- antiperovskite Sc3InN (Pm-3m, No. 221), [001] axis strained uniaxially by +1%: r2SCAN volume 17.9 Å³/atom; vs experiment: unstrained Sc3InN (Pm-3m): volume = 17.60 Å³/atom (diffraction)